Calculations on CSi4 [Imm2, no. 44] (+3% biaxial strain in the (001) plane) with MEAM (force field) yield a strain-induced change in total energy of 17.10 meV/atom and a mean in-plane stress σ∥ (positive = tensile) of 5.558 GPa. Calculations on SC16 gallium arsenide (+1.6% biaxial strain in the (001) plane) with bond-order (force field) yield a volume per atom of 20.9 Å³ per atom. In the lab, unstrained GaAs (F-43m) shows a volume of 22.59 Å³/atom (diffraction). With GFN1-xTB (tight binding), we obtain for WSSe [Pm] (+2.25% uniaxial strain along [001], other dimensions held) (remark: doubtful: it relaxed to a cell whose proportions differ from the given one's by over 8%) a calculated minimum direct band gap of 1.652 eV. In experiments on WSSe (alloy, P63/mmc), the optical gap is 1.77 eV (1 layer, micro-photoluminescence peak). With r2SCAN, we obtain for AuIn2 [I4/mcm] a ΔHf of -0.19 eV per atom. As measured, AuIn2 (Fm-3m) has a formation enthalpy of -18 kcal/mol (298.15 K). With SOGGA, we obtain for ZrAu2Al [P6_3/mmc, no. 194] (-2.4% biaxial strain in the (0001) plane) a volume per atom of 17.5 Å³ per atom. With PET-MAD-S 1.6 (machine-learned potential), we obtain for NbVO5 [P4/nmm, no. 129] a compression modulus of 75 GPa. Calculations on Mg4CuPdGe2 [P-6m2, no. 187] with HSE06 yield a calculated band-gap energy of 0.00 eV. Calculations on CsScHgF6 [P312] with HSE06 (remark: doubtful: it includes the strain energy of another functional's geometry) yield a ΔHf of -3.02 eV per atom. With HSE06+D3, we obtain for LuI3 [P63/m] a calculated band-gap energy of 3.34 eV. Experimentally, LuI3 (R-3) has a band gap of 4.2 eV. With HSE06, we obtain for Sc4SiSe3 [Cmmm, no. 65] a volume per atom of 20.3 Å³ per atom. Calculations on Nd2InNO3 [I4mm, no. 107] with MACE-MPA-0 (machine-learned potential) yield a C44 of 61.94 GPa, a ν (Hill average) of 0.302, a longitudinal wave speed cL in a polycrystal of 4.931 km s⁻¹, a transverse sound velocity vt of the polycrystalline aggregate of 2.627 km s⁻¹ and a Debye temperature from elastic constants of 350.1 K. With r2SCAN, we obtain for Hf2Fe2In [P4/mbm] a magnetic moment of 0.68 μB per atom. Calculations on Ge2Sb2Se5 [P3m1, no. 156] with revTPSS (remark: doubtful: it includes the strain energy of another functional's geometry) yield an energy difference ΔE with respect to the P-3m1 arrangement having 29% dissimilar-atom pairs of 48.37 meV/atom. With HSE06, we obtain for Ag12Al5Ga [P-62m] an electronic DOS in a window of about ±0.4 eV centered on the Fermi energy of 0.245 states/eV per atom. Calculations on Zr2FeSi3 [P63/mmc] with HISS yield a calculated band-gap energy of 0.00 eV. Calculations on C5H8Te3 [C2/c, no. 15] with r²SCAN+rVV10 yield a directionally averaged hole effective mass (harmonic mean) of 1.217 m0.